| formula | space group | lab value | method | remark | static k value |
|---|---|---|---|---|---|
| MgGeO3 | R32 | MgGeO3 (Pbca): static permittivity = 6.8 (polycrystal, microwave dielectric measurement) | PBEsol | - | 11 |
| Ag1 Au1 Na6 O2 | No. 225 | - | PBEsol | doubtful | 14 |
| ordered Al0.75In0.25As0.25Sb0.75 | No. 160 | - | PBEsol | doubtful | 15 |
| NaLiNb2O6 | R3 | - | PBEsol | - | 40 |